Calculated properties

formula & space group & functional & atomic volume [Å3/atom] & experiment \\
\hline
tetragonal Sn$_{2}$Ag$_{2}$Sr & I4/mmm & DFT-r2SCAN & 25.7 & volume 25.58 Å³/atom (diffraction) \\
monoclinic CoFeO$_{4}$H$_{4}$ & C2/m & r2SCAN+rVV10 & 7.9 & - \\